formula & symmetry & experiment & theory & result \\
\hline
rhombohedral RuOs3Si4 & No. 146 & - & r2SCAN, of the electrons alone, at long wavelengths & index of refraction 4.850; n_max − n_min 0.111 \\
BAsO3 & R3c & - & r2SCAN, of the electrons alone, at long wavelengths & index of refraction 1.729; n_max − n_min 0.220 \\
monoclinic NaSbO2 & No. 15 & - & r2SCAN, of the electrons alone, at long wavelengths & index of refraction 2.020; n_max − n_min 0.215 \\
rhombohedral MgScAlO4 & No. 160 & MgScAlO4 (YbFe2O4 type, R-3m): refractive index = 1.7573 (single crystal, at 900 nm, along c, variable angle spectroscopic ellipsometry) & r2SCAN, of the electrons alone, at long wavelengths & index of refraction 1.848; n_max − n_min 0.104 \\
KNbMoO6 & Cc & - & r2SCAN, of the electrons alone, at long wavelengths & index of refraction 2.050; n_max − n_min 0.121 \\
orthorhombic CaTaO2N & No. 26 & - & r2SCAN, of the electrons alone, at long wavelengths & index of refraction 2.472; n_max − n_min 0.429 \\
tetragonal SrY2Si3O10 & No. 123 & - & r2SCAN, of the electrons alone, at long wavelengths & index of refraction 1.909; n_max − n_min 0.040 \\
tetragonal NaLaTa2O7 & No. 119 & - & r2SCAN, of the electrons alone, at long wavelengths & index of refraction 1.940; n_max − n_min 0.185 \\
orthorhombic NaLiTeO4 & No. 26 & - & r2SCAN, of the electrons alone, at long wavelengths & index of refraction 1.759; n_max − n_min 0.252 \\
cubic LiTiPdIn & No. 216 & - & r2SCAN, of the electrons alone, at long wavelengths & index of refraction 4.870; n_max − n_min 0.000 \\
orthorhombic Na2TlTaSe4 & No. 42 & - & r2SCAN, of the electrons alone & index of refraction 2.433; n_max − n_min 0.154 \\
orthorhombic ordered K0.5Na0.5AuTe & No. 72 & - & r2SCAN, of the electrons alone & index of refraction 2.386 \\
Ac2GeF2 & P-3m1 & - & r2SCAN, of the electrons alone, at long wavelengths & index of refraction 2.911; n_max − n_min 0.718 \\
orthorhombic PbSbO2Cl & No. 63 & refractive index = 2.35 (nadorite, at 589 nm) & r2SCAN, of the electrons alone, at long wavelengths & index of refraction 2.278; n_max − n_min 0.107 \\
cubic ordered BaHf0.75Ti0.25O3 & No. 229 & - & r2SCAN, of the electrons alone, at long wavelengths & index of refraction 2.165; n_max − n_min 0.000 \\
orthorhombic BaTeF6 & No. 43 & - & r2SCAN, of the electrons alone, at long wavelengths & index of refraction 1.562; n_max − n_min 0.024 \\
monoclinic CaBr2O4 & No. 12 & - & r2SCAN, of the electrons alone, at long wavelengths & index of refraction 2.027; n_max − n_min 0.585 \\
orthorhombic HfSnS3 & No. 62 & - & r2SCAN, of the electrons alone, at long wavelengths & index of refraction 2.708; n_max − n_min 0.317 \\
hexagonal CaCN2 & No. 194 & - & r2SCAN, of the electrons alone, at long wavelengths & index of refraction 1.787; n_max − n_min 0.468 \\
tetragonal Tl2LaICl4 & No. 123 & - & PBEsol, of the electrons alone & index of refraction 2.245; n_max − n_min 0.020 \\
BaLa2BeO5 & I4/mcm & - & PBEsol, of the electrons alone, at long wavelengths & index of refraction 2.199; n_max − n_min 0.087 \\
orthorhombic CsLu2F7 & No. 65 & - & r2SCAN, of the electrons alone, at long wavelengths & index of refraction 1.501; n_max − n_min 0.006 \\
orthorhombic LiAlS2 & No. 33 & - & r2SCAN, of the electrons alone & index of refraction 1.997; n_max − n_min 0.033 \\
alpha-BaZr(PO4)2 & C2/m & - & r2SCAN, of the electrons alone, at long wavelengths & index of refraction 1.700; n_max − n_min 0.029 \\